First-principles data

- rhombohedral LaGaO3 (space group R-3c), neutral La vacancy, 30-atom cell: GGA-PBEsol calculated widest gap near the Fermi level 3.282 eV, calculated gap between filled and empty levels 0.000 eV; vs lab value: undoped LaGaO3 (Pnma): band gap 4.4 eV
- Sr2Zn2Sb2O (space group P6_3/mmc), neutral Sr_Zn center, 42-atom supercell: HSE calculated widest gap near the Fermi level 1.056 eV, calculated gap between filled and empty levels 1.056 eV
- K2SrThS4 (potassium strontium thorium sulfide) (space group P2/m), neutral v_K center (site 1 of 2), 48-atom supercell: HSE calculated widest gap near the Fermi level 3.182 eV, net spin moment of the cell 1 μB, largest spin moment on one atom 0.083 μB
- ordered In0.375Ga0.625P (space group Cm), neutral In_Ga center (site 5 of 5), 48-atom supercell: HSE calculated widest gap near the Fermi level 1.728 eV, calculated gap between filled and empty levels 1.728 eV
- Ga6Al2P3As5 (space group Pm), neutral As-on-Al antisite (site 1 of 2), 32-atom cell: HSE calculated widest gap near the Fermi level 0.304 eV, calculated gap between filled and empty levels 0.184 eV
- 4H-SnS2 (space group P6_3mc), Be_Sn center, sublattice concentration 1/8: GW (G0W0@r2SCAN) calculated widest gap near the Fermi level 2.273 eV, calculated gap between filled and empty levels 2.273 eV; vs lab value: undoped SnS2 (4-layer polytype, P63mc): band gap 2.22 eV (optical absorption)
- Ag2GeS3 (space group Cmc2_1), Re_Ge center, doped with 25% rhenium: HISS calculated widest gap near the Fermi level 1.671 eV, calculated gap between filled and empty levels 1.671 eV, net spin moment of the cell 1 μB, largest spin moment on one atom 0.565 μB; vs lab value: Ag2GeS3 (Cmc21): optical gap 2.04 eV (extrapolated as for an indirect gap, at an unstated temperature, by diffuse reflectance, on a polycrystalline sample)
- Ra2AuInO4 (radium gold indium oxide) (space group P4/mmm), Pb_Au center, sublattice concentration 1/4: RS-DDH (remark: doubtful: the cell's symmetry or starting geometry may have kept it from a lower structure) calculated widest gap near the Fermi level 0.808 eV, calculated gap between filled and empty levels 0.000 eV